Computed values

* Zr5O8 [R-3m]: BLYP theoretical electronic band gap 0.0 eV
* IrSbS [Pca21], (100) surface, 12.1 Å film: r2SCAN+D3(BJ) valence band maximum below the vacuum level 5.1 eV
* Sn3La3Ca2 [P63/mcm], neutral point defect V_La, 32-atom cell, chemical potentials of the pure elements: optPBE-vdW (remark: doubtful: it includes the strain energy of another functional's geometry) defect formation energy 2.4 eV
* Ca2Pd3Ag [R-3m], Y substituting for Ca, 12.5% Y: HSE06 near-Fermi-level density of states (DOS, window half-width ≈ 0.4 eV) 0.313 states/eV per atom
* Zn3HgTe4 [Cm]: Stillinger-Weber (force field) VRH shear modulus G 19.05 GPa, Hill Young's modulus E_H 50.83 GPa, ν_H 0.334, speed of sound (longitudinal, polycrystalline) 3.466 km/s, transverse acoustic velocity v_T in polycrystalline form 1.731 km/s, Debye temperature (elastic) 186.9 K
* NbAs2 [C2/m], (100) slab, film thickness 12.2 Å: HSE06 theoretical electronic band gap 0.0 eV; vs experiment: bulk NbAs2 (C2/m): band gap = 0 eV (a metal, no gap)
* Ag2NaSbBr6 [R3]: HISS theoretical largest spacing between adjacent energy levels near the Fermi level 3.795 eV, theoretical HOMO-LUMO energy gap ΔE_HL 3.795 eV
* Al2La6O [Fm-3m], neutral point defect V_O, periodic cell with 36 atoms: r²SCAN near-Fermi-level density of states (DOS, window half-width ≈ 0.4 eV) 0.973 states/eV per atom